DFT results

SevenNet-0+D3(BJ) (machine-learned potential) gives CaReF6 (R-3m, #166) (cell parameters taken from SrReF6) (remark: doubtful: it relaxed to a cell whose proportions differ from the given one's by over 8%; without LO-TO splitting) a highest optical phonon frequency at Γ of 718 cm-1. RS-DDH gives monoclinic CaGe2O5 (-1% strain applied along the [010] axis) a calculated electronic band gap of 5.7 eV. DFT (PBEsol) predicts that ZnPt2In (Pmm2, #25) (cell parameters taken from MgPt2In) has a DOS near EF (about ±0.2 eV) of 0.287 states/eV per atom and a mean magnitude of the group velocity on the Fermi surface of 10.22 10⁵ m/s. DFT (r2SCAN) gives In2Al3PAs4 (I-4m2, #119) (at 2 gigapascals) (remark: without LO-TO splitting) a highest optical phonon frequency at Γ of 422 cm-1. rev-vdW-DF2 predicts that Ge3Si5 (P-4m2) (+1.2% biaxial strain in the (110) plane) has a calculated electronic band gap of 0.4 eV. DFT (r2SCAN) predicts that WP2 (Cmc21) (+1% biaxial strain in the (001) plane) has a distance from P to its farthest first-shell neighbor of 2.163 Å and an εzz (z normal to the (001) plane) of -0.641 %. hybrid DFT (HSE06) gives BaPdIn (P-6m2) an elastic constant C44 of 11.14 GPa. DFT (r2SCAN) gives Li5TlO4 (P2/m) an enthalpy of formation of -1.8 eV per atom. WC predicts that Li3N (Pm-3m, #221) (+3% strain applied along the [001] axis) has a calculated electronic band gap of 0.8 eV. When unstrained Li3N (P6/mmm) is measured, the band gap is 2.2 eV (300 K). DD-r2SCANH gives BN (P-6m2, #187) a calculated minimum direct band gap of 6.890 eV. When BN (hexagonal (h-BN), P63/mmc) is measured, the smallest direct gap is 6.45 eV (film, doped, 300 K, photocurrent excitation spectroscopy). DFT (r2SCAN) predicts that PbHgSn2Se4 (Pmmm, #47) has a DOS near EF (about ±0.2 eV) of 0.131 states/eV per atom. HSEsol predicts that Sc3Ru2Au (P4/mmm, #123) has a volume of 17 Å3/atom. DFT (PBEsol) gives Mg2Ge4Te2SSe3 (Cm, #8) a volume of 23 Å3/atom. HISS gives Ti4Ni4In2BiSb (I-4) a calculated electronic band gap of 0.5 eV. PET-OMAD-S (machine-learned potential) predicts that CaY4 (I4/m, #87) has an elastic constant C44 of 25.91 GPa, a VRH Poisson's ratio of 0.259, a speed of sound (longitudinal, polycrystalline) of 3.712 km s⁻¹, a polycrystalline shear wave velocity of 2.118 km s⁻¹ and a Debye temperature from elastic wave velocities of 220.3 K. vdW-DF3-opt2 gives Ge3Si (Pmma) (+3% biaxial strain in the (010) plane, other dimensions held) an E_strained − E_unstrained of 18.88 meV/atom and a mean in-plane stress σ∥ (positive = tensile) of 4.200 GPa.